crystal & space group & case & measured & method & remark & average volume per atom [Å^3/atom] \\
\hline
Ta$_{3}$B$_{2}$ & No. 127 & (110)-plane biaxial strain: -1.5% & - & DFT (PBEsol) & - & 12 \\
W$_{5}$MoN$_{6}$ & No. 156 & - & - & r2SCAN meta-GGA & - & 12 \\
Ti$_{3}$NbC$_{2}$N$_{2}$ & No. 166 & under 6 GPa & - & GFN1-xTB (tight binding) & - & 9 \\
Ta$_{3}$Sb$_{2}$ & No. 166 & - & - & DFT (PBEsol) & - & 21 \\
Cr$_{2}$B$_{3}$ & No. 63 & -1% [010] uniaxial strain & unstrained Cr2B3 (Cmcm): volume 8.10 Å³/atom (diffraction) & BEEF-vdW & - & 8 \\
Ba$_{3}$Te$_{2}$O$_{9}$ & No. 166 & - & Ba3Te2O9 (P63/mmc): volume 15.19 Å³/atom (diffraction) & PET-OMat-S (machine-learned potential) & - & 15 \\
InGa2AlAs4 & I-4 & - & - & HSE06 hybrid DFT & - & 24 \\
Co$_{2}$GaGe & No. 225 & - & - & r2SCAN meta-GGA & - & 12 \\
Nb3Ru4In & R-3m & -1.5% biaxial strain in the (0001) plane & - & DFT (PBEsol) & - & 15 \\
Pd9NiIn2 & P4/mmm & - & - & r2SCAN meta-GGA & doubtful & 15 \\
Sr$_{2}$LiCuP$_{2}$ & No. 25 & - & - & HSE06 hybrid DFT & - & 22 \\
GdAgOS & P4/nmm & - & - & MACE-MPA-0 (machine-learned potential) & - & 18 \\
Ti$_{2}$MnPd$_{2}$CoAl$_{2}$ & No. 115 & - & - & N12 & - & 13 \\
IrCu$_{4}$Ag$_{4}$ & No. 139 & - & - & r2SCAN meta-GGA & - & 14 \\
PbO2 & Fm-3m & at 3 GPa & PbO2 (P42/mnm) at ambient pressure: volume 13.88 Å³/atom (diffraction) & r2SCAN meta-GGA & - & 12 \\
Ga$_{7}$AlAs$_{2}$Sb$_{6}$ & No. 6 & (001)-plane biaxial strain: +1.6% & - & r2SCAN meta-GGA & - & 28 \\
PbBeZn2Se4 & P3m1 & - & - & HSE06 hybrid DFT & - & 25 \\
Sn$_{9}$Si$_{7}$ & No. 156 & under 6 GPa & - & TM & doubtful: the cell isn't fully relaxed & 25 \\
AuAg2Sn4 & C2/m & +1.5% biaxial strain in the (001) plane & - & DFT (PBEsol) & - & 23 \\
SnP$_{2}$O$_{6}$F$_{2}$ & No. 147 & - & - & r2SCAN+D3(BJ) & - & 13 \\
AuAsSe & No. 11 & under 4.5 GPa & - & PET-OMat-S (machine-learned potential) & - & 20 \\
PbGe$_{2}$Si$_{5}$ & No. 25 & under 2 GPa & - & GFN1-xTB (tight binding) & - & 24 \\
Cd$_{6}$S$_{2}$SeTe$_{3}$ & No. 8 & (001)-plane biaxial strain: +2% & - & MS2 & - & 31 \\
Cu$_{4}$As$_{6}$N$_{12}$O & No. 217 & - & - & DFT (PBEsol) & - & 13 \\
Ga$_{2}$AsP & No. 26 & - & - & DFT (PBEsol) & - & 21 \\
MnFe$_{4}$Co$_{2}$Pd & No. 139 & - & - & DFT (PBEsol) & - & 12 \\
LaHBrI & No. 156 & - & - & r2SCAN+D3(BJ) & - & 28 \\
BAlN$_{2}$ & No. 29 & (001)-plane biaxial strain: -1.5% & - & PET-OMAD-S (machine-learned potential) & - & 8 \\
CaSnC$_{2}$O$_{6}$ & No. 148 & (0001)-plane biaxial strain: +1.5% & - & DFT-LDA & - & 13 \\
CsInBiH & No. 156 & (0001)-plane biaxial strain: +2% & - & MACE-MPA-0 (machine-learned potential) & - & 34 \\
FeH3 & Pm-3m & - & - & rSCAN & - & 4 \\
KIn3I4 & Cmmm & - & - & HSE06 hybrid DFT & - & 44 \\